DFT results

formula; space group; case; theory; calculated band gap [eV]; expt.
Ta2HfAsP2; Amm2; -; LDA; 0.0; -
Sc3Zn2Ga; P-3m1; (0001)-plane biaxial strain: -0.8%; r2SCAN+rVV10; 0.0; -
RbBiS2; R3m; in the unit cell of CsBiS2; r²SCAN; 1.7; unstrained RbBiS2 (R-3m): band gap = 1.36 eV (300 K, thermal gap)
MgZn4Se2Te3; R3m; -; TASK; 2.0; -
Ba2AuAlO4; P4/mmm; -; r²SCAN; 2.2; -
KCaI2Br; P1; -; r2SCAN+D4+SOC; 4.6; -
Ca4O3F2; C2/m; -; HSE06; 5.6; -
half-Heusler HfRhBi; -; -; PBEsol+DMFT; 0.0; -